Computed values

Q: What does GGA-PBEsol give for YSc2In2N5 (R-3m) (+2% uniaxial strain along [1-100])?
A: The lattice parameter a is 3.342 Å, the c is 39.19 Å, the volumetric mass density is 6.368 g/cc, the mean nearest-neighbour (NN) spacing is 2.294 Å, the shortest Y nearest-neighbour distance is 2.345 Å and the distance from Y to its farthest first-shell neighbor is 2.368 Å.

Q: What does r²SCAN give for Ge4SSe3 (Pmc21, orthorhombic) (-3% uniaxial strain parallel to [100])?
A: The calculated band gap is 0.98 eV.
Experimentally, GeS0.25Se0.75 (alloy, Pnma) has a band gap of 1.27 eV (nanostructure, diffuse reflectance).